Computed values

compound, symmetry, case, theory, remark, result, expt.
Ca2Mg4Zn, -, "(0001) film, about 15 Å thick (on the ordered crystal's own axes), with Cd for the outermost Mg", LDA, -, average DOS within approximately ±0.2 eV of the Fermi level 0.667 states/eV per atom, -
In5Ge, -, "(010)-oriented film, about 8 Å thick, with Ga for the outermost In", r2SCAN, doubtful, average DOS within approximately ±0.2 eV of the Fermi level 0.399 states/eV per atom, -
SrZnRhSn2, #129, -, WC, doubtful, average DOS within approximately ±0.2 eV of the Fermi level 0.486 states/eV per atom, -
Zr5C2N3(110) surface, #139, 4.6 Å film, LDA, -, average DOS within approximately ±0.2 eV of the Fermi level 0.449 states/eV per atom, -
BaScP(100) surface, #129, 10.5 Å film, PBEsol, -, average DOS within approximately ±0.2 eV of the Fermi level 1.251 states/eV per atom, -
WNi2(10-10) surface, #191, 14.0 Å film, BEEF-vdW, -, average DOS within approximately ±0.2 eV of the Fermi level 0.905 states/eV per atom, -
HoIn3, Pm-3m, -, PBEsol, -, average DOS within approximately ±0.2 eV of the Fermi level 2.129 states/eV per atom; average Fermi velocity 1.767 10⁵ m/s; near-EF spin polarization -76.38 %; maximum spin magnetic moment on a single atom 3.598 μB, "ordered moment = 9 μB (for Ho, ground-state magnetic structure)"
fcc Ir, Fm-3m, "(311) surface, 6.9 Å film", v2-sregTM, -, average DOS within approximately ±0.2 eV of the Fermi level 1.284 states/eV per atom, -
RuCo4Ni2, #107, -, PBEsol+SOC, -, average DOS within approximately ±0.2 eV of the Fermi level 1.294 states/eV per atom; maximum spin magnetic moment on a single atom 1.672 μB; largest magnitude of the atomic orbital moment μL 0.072 μB, -
YZrP2(10-10) surface, #166, 8.8 Å film, rMS-RPBEl, -, average DOS within approximately ±0.2 eV of the Fermi level 0.458 states/eV per atom, -
MgSc3Fe2(110) surface, #123, 11.0 Å film, HSE12s, -, average DOS within approximately ±0.2 eV of the Fermi level 0.372 states/eV per atom; near-EF spin polarization 44.14 %; maximum spin magnetic moment on a single atom 3.370 μB, -
NbMoS3Se, Cm, "sheet, 2 layers", LDA, -, average DOS within approximately ±0.2 eV of the Fermi level 0.438 states/eV per atom; maximum spin magnetic moment on a single atom 0.001 μB, -
ZrRhAg2, I4/mmm, "(100) surface, 3.8 Å film", HSEsol, -, average DOS within approximately ±0.2 eV of the Fermi level 0.511 states/eV per atom, -
CoSeS, P3m1, "sheet, 1 layer", r²SCAN+rVV10, -, average DOS within approximately ±0.2 eV of the Fermi level 0.528 states/eV per atom, -
Rh4Pd, -, "(001)-oriented film, about 14 Å thick ({110} on the underlying cubic axes), with Co for the outermost Rh", PBEsol, -, average DOS within approximately ±0.2 eV of the Fermi level 1.566 states/eV per atom; near-EF spin polarization -10.63 %; maximum spin magnetic moment on a single atom 2.018 μB, -
Hf4MoPd, #123, -, r²SCAN+D3(BJ), -, average DOS within approximately ±0.2 eV of the Fermi level 1.186 states/eV per atom, -
RuSn2, I4/mcm, -, vdW-DF-cx, -, average DOS within approximately ±0.2 eV of the Fermi level 0.681 states/eV per atom, -
Ba2SrMg(110) surface, #123, 18.3 Å film, r2SCAN, doubtful, average DOS within approximately ±0.2 eV of the Fermi level 1.286 states/eV per atom, -
europium dicarbide (EuC2), #139, "(100) facet, 3.8 Å film", PBEsol, -, average DOS within approximately ±0.2 eV of the Fermi level 3.062 states/eV per atom; near-EF spin polarization 96.67 %; maximum spin magnetic moment on a single atom 6.633 μB, -
AgAl, Fd-3m, "(001) surface, 8.0 Å film", r²SCAN+D4, -, average DOS within approximately ±0.2 eV of the Fermi level 0.422 states/eV per atom, -
ZrAg4, -, "(110) film, about 14 Å thick ({210} on the underlying cubic axes), with Zn for the outermost Ag", vdW-DF-cx, -, average DOS within approximately ±0.2 eV of the Fermi level 0.347 states/eV per atom, -
Ti2VC(11-20) surface, #194, 4.4 Å film, r2SCAN, -, average DOS within approximately ±0.2 eV of the Fermi level 0.742 states/eV per atom, -
Ag5In4, P-1, "(010) surface, 9.1 Å film", optPBE-vdW, -, average DOS within approximately ±0.2 eV of the Fermi level 0.380 states/eV per atom, -
SrTiSn3, #194, -, r2SCAN, -, average DOS within approximately ±0.2 eV of the Fermi level 0.558 states/eV per atom, -